Computed values

Q: What does PBEsol give for Y2NiIn [P21/m]?
A: The formation energy is -0.43 eV/atom.

Task: estimate the HSE06 result for Mo2W2S5Te3 [P3m1] (remark: doubtful: it includes the strain energy of another functional's geometry).
Answer: formation energy -0.60 eV/atom

Q: What does r2SCAN give for BaAgLiSe2 [Cmme]?
A: The formation energy is -1.31 eV/atom.

Q: What does HSE06 give for Cr2NiCu [P4/mmm] (remark: doubtful: it includes the strain energy of another functional's geometry)?
A: The formation energy is 0.35 eV/atom.

Q: What does WC give for MgScBi [P4/nmm] (remark: doubtful: it includes the strain energy of another functional's geometry)?
A: The formation energy is -0.44 eV/atom.

Q: What does RPA@r2SCAN give for V7Co [Pm-3]?
A: The formation energy is -0.06 eV/atom.

Q: What does PBEsol give for Sn5S2Se2Te [C2/m]?
A: The formation energy is -0.39 eV/atom.

Task: estimate the r2SCAN result for Al4NSb3 [Cm].
Answer: formation energy -0.17 eV/atom

Task: estimate the SCAN+rVV10 result for manganese ditelluride [Fd-3m].
Answer: formation energy -0.36 eV/atom
In the lab, MnTe2 (Pa-3) shows a formation enthalpy of -125 kJ/mol (at 298 K, from electromotive forces at 300–450 K).

Q: What does PBEsol give for Ti4CrC2N3 [R3m]?
A: The formation energy is -1.28 eV/atom.

Q: What does SevenNet-l3i5 (machine-learned potential) give for HfIrNiSi2 [Cccm]?
A: The formation energy is -0.83 eV/atom.

Task: estimate the PBEsol result for Cd6S2SeTe3 [P3m1].
Answer: formation energy -0.45 eV/atom